HISS+SOC gives the (100) surface plane of orthorhombic CaSnO3 (d_slab = 5.7 Å) a theoretical Eg of 4.39 eV. In the lab, bulk CaSnO3 (Pnma) shows a band gap of 4.4 eV (powder, diffuse reflectance).